r2SCAN meta-GGA predicts that AgGaTe₂ (silver gallium telluride) (space group P4/mmm) (pressurized to 1 GPa) has a density of states within about 0.2 eV of the Fermi level of 0.441 states/eV per atom and a mean Fermi velocity of 8.408 10⁵ m/s.
DFT (PBEsol) gives In₃PSb₂ (space group P3m1) (remark: doubtful) a density of states within about 0.2 eV of the Fermi level of 0.055 states/eV per atom.
MS2 predicts that HfW (space group P4/mmm) has a density of states within about 0.2 eV of the Fermi level of 1.012 states/eV per atom and a mean Fermi velocity of 4.801 10⁵ m/s.
SCAN predicts that Sc₂AgTiN₄ (space group P-6m2) (-1.5% (0001) biaxial strain, out-of-plane dimension fixed) has a density of states within about 0.2 eV of the Fermi level of 0.142 states/eV per atom.
DFT (PBE) gives rocksalt vanadium nitride (in the VC lattice) a density of states within about 0.2 eV of the Fermi level of 0.900 states/eV per atom, a mean Fermi velocity of 4.143 10⁵ m/s, a shear modulus (Hill average) of 147.6 GPa, a Young's modulus (Hill average) of 377.2 GPa, an elastic constant C11 of 542.7 GPa and an elastic constant C12 of 152.9 GPa. In the lab, VN (Fm-3m) shows a C11 of 533 GPa (film, line-focus acoustic microscopy) and a C12 of 135 GPa (film, line-focus acoustic microscopy). In the lab, unstrained VN (Fm-3m) shows a shear modulus of 159 GPa (isotropic average). In the lab, unstrained VN (cubic, Fm-3m) shows a Young's modulus of 380 GPa (298 K).
PW91 gives CoNiB (space group Ima2) a density of states within about 0.2 eV of the Fermi level of 1.006 states/eV per atom, a spin polarisation near the Fermi level of -33.90 % and a largest spin moment on one atom of 0.393 μB.
rSCAN gives NaCl-type indium arsenide a density of states within about 0.2 eV of the Fermi level of 0.536 states/eV per atom and a mean Fermi velocity of 8.021 10⁵ m/s.
DFT (PBE) gives WPb₂ (space group P6₂22) (biaxially strained by +1% in the (0001) plane) a density of states within about 0.2 eV of the Fermi level of 0.596 states/eV per atom.